Within HSE06, Cd₅Cu₂Cs₄S₈ (Pban) is found to have a calculated smallest direct gap of 2.99 eV.

Within G₀W₀@r²SCAN (with r²SCAN's spin-orbit coupling added), Be₃MgTe₄ (I-42m) is found to have a calculated direct QP gap (G₀W₀+SOC) of 3.09 eV and a calculated energy of the minimum direct gap above E_g in G₀W₀ with SO coupling of 0.00 eV.

Within HSE06, silver(I) bromide (P4/nmm) is found to have a calculated energy gap of 2.32 eV. In experiments on AgBr (phase not stated), the band gap is 2.7 eV (single crystal, 4.2 K, indirect).

Within HSE06, CdTe₃ (C2/c) is found to have a calculated smallest direct gap of 0.67 eV.

Within r2SCAN, AgRb₃ (C2/m) is found to have a rigidity modulus of 2 GPa and an E of 4 GPa.

Pb₂Hg (P-3m1) was studied in r2SCAN, where its net magnetization equals 0.00 Bohr magnetons per atom.

GaGe₈As (Imm2) (temperature: 300) was studied in r2SCAN, where its phonon thermal conductivity κ_ph in the direction where it is highest, from the Boltzmann equation with r2SCAN at 300 K equals 43.08 W/m·K, its isotopically pure average lattice thermal conductivity at 300 K (r2SCAN, BTE) equals 43.10 W/m·K, its four-phonon scattering fraction for heat-carrying modes at 300 K from the Boltzmann transport equation with r2SCAN equals 7.7 %, its phonon mean free path at 50% cumulative lattice thermal conductivity at 300 K (BTE, r2SCAN) equals 301.3 nm, its lattice thermal conductivity along the a axis at 300 K from the Boltzmann transport equation with r2SCAN equals 43.08 W/m·K and its lattice contribution to the thermal conductivity along b at 300 K (Boltzmann transport, r2SCAN meta-GGA) equals 35.70 W/m·K.

Within ensemble Monte Carlo (on r²SCAN's valleys corrected by HSE06), Ga₂InTlP₄ (I-4) (bands: hse06, direction: fastest, kelvin: 300, field: 100, length: 50) is found to have a peak drift velocity v_p of electrons of 1.95 10⁷ cm/s, an E-field to attain 90% of max. electron velocity of 6.9 kV/cm, a relative decrease in electron velocity between the peak-velocity field and twice that field of 12 %, an electron drift velocity at 100 kV/cm of 0.99 10⁷ cm/s, an average energy per electron in an electric field of 100 kV/cm of 0.659 eV and a mean electron velocity over the first 50 nm of travel (E = 100 kV/cm) of 4.20 10⁷ cm/s.

Within Boltzmann equation in r²SCAN+U, Tl5V3O12 (C2/c) (temperature: 300) is found to have an isotropically averaged lattice contribution to the thermal conductivity at 300 K (DFT+U, r2SCAN functional) of 0.69 W/m·K, a minimum over directions of the lattice thermal conductivity κ_l at 300 K from Boltzmann transport using r2SCAN with a Hubbard U correction of 0.60 W/m·K, a ratio of κ_ph along the most conductive direction to that along the least conductive (300 K, Boltzmann equation, r²SCAN+U) of 1.31, a mean relative phonon linewidth at 300 K (BTE, r2SCAN+U) of 7.45 % and a coherence fraction κ_C/κ_L at 300 K (r2SCAN+U, BTE) of 61.17 %.

A (001)-oriented surface of SbAs₃O₆ (Pc) was studied in r2SCAN, where its surface energy equals 0.06 J/m^2.

Within r²SCAN+rVV10, ReWVB₆ (R-3m) is found to have a rigidity modulus of 263 GPa and an E of 623 GPa.

Within r²SCAN+rVV10, SnCa₃Te₄ (R-3m) is found to have a V/N of 32.1 A^3/atom.

Within HSE06, on the structure from r²SCAN+U, of the electrons alone, at long wavelengths, Be₄CuO₅ (P-4m2) is found to have a birefringence δ of 0.001 and a n of 1.856.

Within r2SCAN, bismuth pyrotitanate (P2₁) is found to have a net magnetization of 0.00 Bohr magnetons per atom.

Ga₂GeO₅ (Imm2) (temperature: 300) was studied in Boltzmann equation in the hybrid HSE06, where its direction-averaged lattice thermal conductivity κ_lat at 300 K from the HSE06 phonon BTE equals 18.38 W/m·K, its phonon thermal conductivity κ_ph at 300 K in the direction of poorest heat conduction, calculated with HSE06 equals 11.8 W/m·K, its ratio of largest to smallest principal lattice thermal conductivity at 300 K from the phonon Boltzmann equation at the HSE06 level equals 2.62, its average phonon broadening relative to mode frequency at 300 K from the BTE with the HSE06 hybrid functional equals 1.51 % and its relative weight of the Wigner coherence term in κ_lat at 300 K (BTE with the HSE06 hybrid functional) equals 1.64 %.

FePd (P4/nmm) was studied in phonons alone in PBEsol, with the spins held in order, at 300 K (remark: relaxed again to a c axis 9% longer than its try's), where its electronic mean free path ℓ (300 K, phonon scattering only) equals 54.3 nm and its ρ_ph(300 K) equals 3.26 μΩ-cm. In experiments on FePd (P4/mmm), the resistivity is 18 μΩ cm (film, 31 nm, in the basal plane, 270 K, four-probe dc).